| crystal | symmetry | system | observed | theory | remark | result |
|---|---|---|---|---|---|---|
| Sn3PbGe4 | Amm2, No. 38 | - | - | GFN1-xTB (tight binding) | - | bulk modulus 63 GPa |
| PbLiI3 | Pm-3m, No. 221 | - | - | GW (G0W0 from PBE) | - | calculated band gap 2.14 eV |
| TiPbS3 | R3m, No. 160 | under uniaxial strain of +1% in the [11-20] direction | - | rev-vdW-DF2 | - | calculated band gap 0.00 eV |
| CuLi2As | Fm-3m, No. 225 | - | - | PBEsol | doubtful: the cell is unstable against strain in DFT | elastic constant C11 40.28 GPa; elastic constant C12 69.11 GPa; elastic constant C44 68.93 GPa |
| ordered Ta0.25Nb0.75N | Pmm2, No. 25 | - | - | PET-OMAD-S (machine-learned potential) | - | shear modulus (Hill average) 188.1 GPa; Young's modulus (Hill average) 466.4 GPa; Poisson's ratio (Hill average) 0.240; longitudinal speed of sound in a polycrystal 7.404 km/s; transverse speed of sound in a polycrystal 4.331 km/s; elastic Debye temperature 649.3 K |
| Ba3SnS5 | I4/mcm | +2% biaxial strain in the (001) plane | - | PET-OMAD-S+D3(BJ) (machine-learned potential) | - | volume 26.9 Å³ per atom |
| MoSeTe | P-6m2, No. 187 | under biaxial strain of +2% in the (0001) plane | - | r²SCAN | - | calculated smallest direct gap 0.465 eV |
| SnAsSe | - | 2D slab, in the GeAsSe lattice | - | r²SCAN | - | mean distance to the nearest neighbour 2.490 Å; height between the outermost atoms 3.746 Å; mean distance from the Sn site to its 4 nearest neighbours 2.561 Å |
| CoAg2Al | P3m1 | at 10 GPa | - | PBEsol | doubtful | magnetic moment 0.21 μB per atom |
| NiRuSi4 | R-3m, No. 166 | - | - | PBEsol | - | density 5.415 g/cm³; mean distance to the nearest neighbour 2.352 Å; lattice constant a 3.862 Å; lattice constant c 19.38 Å; mean distance from the Ni site to its 8 nearest neighbours 2.355 Å |
| Ba2CdTeS6 | I4/m | at 3 GPa | - | PBEsol | - | change in volume -5.327 % |
| Nb5N6 | P63/mcm, No. 193 | - | a = 5.193, c = 10.38 Å (diffraction) | PBE | - | lattice constant a 5.225 Å; lattice constant c 10.40 Å; density 7.407 g/cm³; mean distance to the nearest neighbour 2.156 Å; shortest distance from N to its first shell of neighbours 2.145 Å; longest distance from N to its first shell of neighbours 2.199 Å |
| ordered Ge0.625Si0.375 | P3m1, No. 156 | under uniaxial strain of -3.6% in the [0001] direction | - | PET-OMat-S (machine-learned potential) | without LO-TO splitting | highest zone-center phonon 465 cm⁻¹ |
| Sc2Te3 | - | 2D slab | - | r²SCAN | - | electron affinity 4.72 eV |
| SnSTe | - | 2D slab | - | PBE | - | density of states within about 0.2 eV of the Fermi level 0.599 states/eV per atom |
| GeSi2N4 | Pm | - | - | PET-OMat-S (machine-learned potential) | - | volume 11.3 Å³ per atom |
| ReMoS4 | R3m, No. 160 | at 3 GPa | - | LDA | - | density of states within about 0.2 eV of the Fermi level 0.671 states/eV per atom |
| CoCrAs | P4/nmm, No. 129 | under biaxial strain of +3% in the (001) plane | - | LDA | - | magnetic moment 0.66 μB per atom |
| Pb3SeO6 | Cmcm | at 1.5 GPa | - | rVV10 | - | calculated smallest direct gap 1.594 eV |
| NbFePb2O6 | P4/mmm, No. 123 | - | - | PBEsol | - | formation energy -1.74 eV per atom |
| MgCdTe2 | P-4m2 | - | - | LAK | - | volume 36.0 Å³ per atom |
| Zr3C2 | R3m, No. 160 | - | - | SCAN | - | formation energy -0.86 eV per atom |
| Pt2SSeTe2 | Pm | - | - | optB88-vdW | - | density of states within about 0.2 eV of the Fermi level 0.289 states/eV per atom; shear modulus (Hill average) 31.50 GPa; Young's modulus (Hill average) 79.32 GPa; Poisson's ratio (Hill average) 0.259; longitudinal speed of sound in a polycrystal 3.284 km/s; transverse speed of sound in a polycrystal 1.873 km/s |
| MgZnO2 | Pmc21 | +1.6% uniaxial strain along [100], other dimensions held | MgZnO2 (alloy, P63mc): band gap 4.5 eV (film) | HSE06@PBE | - | calculated smallest direct gap 3.780 eV |
| GeZr4O10 | I4/mmm, No. 139 | at 4 GPa | - | r²SCAN+rVV10 | - | volume 10.4 Å³ per atom |
| anatase TiO2 | - | at 4 GPa | TiO2 (anatase, I41/amd) at ambient pressure: smallest direct gap 3.5 eV | PBEsol | - | calculated smallest direct gap 2.426 eV |
| Al3B5N8 | C2, No. 5 | - | - | PBE | - | volume 9.0 Å³ per atom |
| SiC3 | Pmm2, No. 25 | at 2 GPa | - | LDA | - | density of states within about 0.2 eV of the Fermi level 0.053 states/eV per atom |
| SrAl2TiO6 | P4/mmm | - | - | MACE-MPA-0 (machine-learned potential) | - | lowest optical phonon at the zone centre (negative if imaginary) -314.6 cm⁻¹ |
| WS3 | Pm-3m, No. 221 | under biaxial strain of +1.2% in the (111) plane | - | PBEsol | without LO-TO splitting | highest zone-center phonon 374 cm⁻¹ |
| Pb2CaSrO6 | I-42m, No. 121 | - | - | optB88-vdW | doubtful | hole mass (harmonic mean over directions) 1.179 m_e |
| ordered GaSe0.5S0.5 | P3m1, No. 156 | under uniaxial strain of +1% in the [1-100] direction | - | PBE+D3(BJ) | - | lattice constant a 3.719 Å; lattice constant c 31.24 Å; density 4.474 g/cm³; mean distance to the nearest neighbour 2.419 Å; shortest distance from Se to its first shell of neighbours 2.460 Å; longest distance from Se to its first shell of neighbours 2.467 Å |